DFT results

RuNiAl2 intermetallic in Cmmm, No. 65, uniaxial strain ε = +1% along [100]
functional: DFT (PBEsol)
longest Ni bond length in the first coordination shell: 3.015 Å
mean strain normal to the load axis: -0.271 %

B4 magnesium sulfide
functional: AM05
bulk modulus B: 56 GPa
expt.: MgS (Fm-3m): bulk modulus = 78.9 GPa

InAlPSb in P-4m2, No. 115, uniaxial strain ∥ [100]: -3%, transverse dimensions constant
functional: DFT (PBEsol)
remark: without LO-TO splitting
maximum zone-center phonon frequency (no LO-TO splitting): 383 cm^-1

CoCuAl intermetallic in P3m1, No. 156
functional: EAM (force field)
remark: doubtful: it relaxed to a cell whose proportions differ from the given one's by over 8%
bulk modulus B: 83 GPa

W6ZnSiTe6 in P-6, No. 174
functional: DFT (PBE)
formation energy per atom: 0.2 eV atom⁻¹

ordered W0.5Mo0.5N in P-3m1, No. 164, +3% biaxial strain parallel to (0001)
functional: DFT (PBE)
out-of-plane strain normal to (0001): -1.722 %

Co in Fm-3m
functional: PBE+rVV10L
bulk modulus B: 223 GPa
expt.: bulk modulus = 182 GPa (300 K)

LuAgV4O12 in P-1, +0.5% biaxial strain in the (001) plane
functional: DFT (PBEsol)
calculated lowest direct bandgap: 1.527 eV

ordered AlP0.5As0.5 in P-4m2, No. 115, uniaxial strain ε = -1% along [110]
functional: MACE-MPA-0 (machine-learned potential)
volume per atom: 22 Å3/atom

Zr3HfO8 in R-3m
functional: DFT (PBEsol)
formation energy per atom: -3.5 eV atom⁻¹

V2Mo2O11 in R-3m
functional: PBE+D3(BJ)
lowest zone-center optical phonon frequency (negative if imaginary): -461.3 cm^-1

Ta3VC4 (tantalum vanadium carbide) in C2/m, No. 12, at the lattice parameters of Ta3NbC4
functional: DFT (PBEsol)
DOS within ~0.2 eV of EF: 0.455 states/eV per atom
largest local magnetic moment (spin contribution): 0.000 μB

In2GaPAs2 in Cm, No. 8
functional: HSE06@PBE
calculated band gap Eg: 0.8 eV

Sc3Ga2AlN6 (scandium gallium aluminum nitride) in Cm, No. 8
functional: DFT (PBEsol)
hole effective mass (harmonic mean over directions): 0.771 m_0

Sc5InN6 (scandium indium nitride) in Cmmm, No. 65
functional: r2SCAN meta-GGA
remark: doubtful
hole effective mass (harmonic mean over directions): 0.521 m_0

ordered Sc0.25Al0.75N in Pm-3m, No. 221
functional: PET-OMAD-S (machine-learned potential)
formation energy per atom: -1.4 eV atom⁻¹